Computed values

[HSE06] ScTa3Nb4 (No. 123): cell volume per atom = 19 Å³/atom
[PBEsol] Cu3PtGa4 (No. 123): cell volume per atom = 14 Å³/atom
[vdW-DF-C09] LaNiC2 (No. 38): cell volume per atom = 14 Å³/atom
[rev-vdW-DF2] LaB2C2 (I4/mcm): cell volume per atom = 12 Å³/atom [lab value: LaB2C2 (P4/mbm): volume = 11.55 Å³/atom (diffraction)]